When HgRbCsTe (P4<sub>2</sub>22, #93) is calculated with GGA-PBEsol (remark: doubtful), the m<sub>e</sub>* is 0.32 m_e.
When LaCaN (P4/nmm, #129) is calculated with GGA-PBEsol, the mean atomic volume is 26.0 Å³ per atom.
When WTa<sub>11</sub> (Cmmm, #65) is calculated with MACE-MPA-0 (machine-learned potential), the formation enthalpy is -0.01 eV atom⁻¹.
We ran GGA-PBEsol on BaAs2O6 (C2/c) (-1.5% uniaxial strain along [001]) and found that its m<sub>e</sub>* is 0.46 m_e.
In the lab, Ni4Ti3 (R-3) at ambient pressure shows a volume of 13.03 Å³/atom (293 K, diffraction). We ran r²SCAN on Ni<sub>4</sub>Ti<sub>3</sub> (R-3, #148) (pressurized to 6 GPa) and found that its mean atomic volume is 12.5 Å³ per atom.
We ran LDA (VWN) on Ga<sub>6</sub>Cr<sub>6</sub>Mn (Immm, #71) and found that its magnetic moment is 0.30 μ_B/atom.
When WNbCr<sub>2</sub>N<sub>4</sub> (P3m1, #156) is calculated with RPA@r²SCAN, the formation enthalpy is -0.36 eV atom⁻¹.
We ran PBEsol+DMFT on PdCo<sub>2</sub>CrN (P4/mmm, #123) and found that its max. long-lived d moment (PM state) is 2.086 μB and its max. instantaneous d moment is 2.808 μB.
When Co<sub>2</sub>Mo<sub>3</sub>Nb<sub>4</sub> (P-3m1, #164) is calculated with DFT-LDA, the average DOS within approximately ±0.2 eV of the Fermi level is 1.129 states/eV per atom, the spin polarization near E<sub>F</sub> is 1.70 % and the largest single-site spin moment (m<sub>max</sub>) is 0.715 μB.
When C<sub>5</sub>BCl<sub>2</sub>MnO<sub>5</sub> (Fdd2, #43) (pressurized to 2 GPa) is calculated with r²SCAN+D3(BJ), the m<sub>e</sub>* is 2.02 m_e.
We ran HSE03+SOC on ZnSnGePAs (P1) (-1% biaxial strain in the (001) plane) and found that its calculated energy band gap is 0.20 eV.
When Nb6GaBi (Pm-3) is calculated with N12 (remark: doubtful: the cell is unstable against strain in DFT), the B<sub>0</sub> is 170 GPa.
When Ag<sub>2</sub>Ni<sub>4</sub>Mg<sub>5</sub>Li<sub>7</sub> (Cm, #8) ((001)-plane biaxial strain: +0.5%) is calculated with HSEsol, the average DOS within approximately ±0.4 eV of the Fermi level is 0.317 states/eV per atom.
We ran GGA-PBEsol on Cu<sub>3</sub>Co (Cmmm, #65) (remark: without LO-TO splitting) and found that its highest phonon wavenumber at q = 0 (without LO–TO splitting) is 278 cm^-1.
We ran PET-OMat-S (machine-learned potential) on Ru<sub>2</sub>BaSiP (I4mm, #107) and found that its lowest zone-center optical phonon frequency (negative if imaginary) is 85.26 cm^-1.
We ran DFT-LDA on PtSnNbS<sub>6</sub> (P3m1, #156) (remark: doubtful: it includes the strain energy of another functional's geometry) and found that its formation enthalpy is -0.71 eV atom⁻¹.
When GePb<sub>4</sub>C<sub>4</sub>Sn (I-4, #82) is calculated with GGA-PBEsol, the lowest zone-center optical phonon frequency (negative if imaginary) is 60.56 cm^-1.
We ran MACE-MPA-0 (machine-learned potential) on NbSi<sub>4</sub>C<sub>5</sub> (R3m, #160) and found that its mean atomic volume is 11.3 Å³ per atom.
When CaLa2CoO6 (R-3) is calculated with GAM, the average DOS within approximately ±0.2 eV of the Fermi level is 0.674 states/eV per atom, the spin polarization near E<sub>F</sub> is -100 % and the largest single-site spin moment (m<sub>max</sub>) is 0.923 μB.
We ran GGA-PBEsol on BiMgKBr<sub>6</sub> (P312, #149) (pressurized to 3 GPa) (remark: doubtful) and found that its directionally averaged hole effective mass (harmonic mean) is 2.250 m_e.
We ran r²SCAN+rVV10 on InB<sub>2</sub>N<sub>3</sub> (P6<sub>3</sub>/m, #176) (pressurized to 2 GPa) and found that its calculated minimum direct energy gap is 2.246 eV.
We ran r²SCAN+D3(BJ) on Ar (P63/mmc) (at 8 GPa) and found that its mean atomic volume is 23.0 Å³ per atom.
When W3Se2Te4 (P-6m2) (+2% biaxial strain in the (0001) plane) is calculated with DFT-LDA, the calculated energy band gap is 0.16 eV.
We ran GGA-PBEsol on MoCa<sub>2</sub>O<sub>4</sub> (I4/mmm, #139) and found that its formation enthalpy is -2.59 eV atom⁻¹.
We ran AM05 on MgBeZn2Te4 (P3m1) and found that its calculated minimum direct energy gap is 1.690 eV.
We ran PET-MAD-S 1.6 (machine-learned potential) on GaTaTiC (P-3m1, #164) and found that its lowest zone-center optical phonon frequency (negative if imaginary) is 73.98 cm^-1.
When TaCr<sub>2</sub>TiC<sub>2</sub> (P6<sub>3</sub>/mmc, #194) is calculated with HSEsol (remark: doubtful: the cells may be in different spin or electronic states, so their differences needn't come from the stated change), the mean atomic volume is 10.9 Å³ per atom.
We ran HSE on TbTe (Fm-3m) (-1% biaxial strain in the (110) plane) and found that its magnetic moment is 3.11 μ_B/atom.
We ran GGA-PBEsol on nickel niobate (P4<sub>2</sub>/mnm, #136) and found that its largest single-site spin moment (m<sub>max</sub>) is 1.527 μB.
Experiment gives CuAlS2 (I-42d) a band gap of 3.55 eV (as the free exciton's energy, at 10 or 77 K, by photoluminescence, on a single crystal). We ran HSE on copper aluminum disulfide (P4<sub>2</sub>/m, #84) and found that its calculated energy band gap is 4.36 eV.
We ran PET-OMat-S (machine-learned potential) on Hf<sub>2</sub>CN (I4<sub>1</sub>/amd, #141) and found that its relative energy vs. Pmm2 ordering is -7.033 meV per atom.
When lutetium(III) telluride (R-3m, #166) is calculated with PBE0, the calculated energy band gap is 2.25 eV.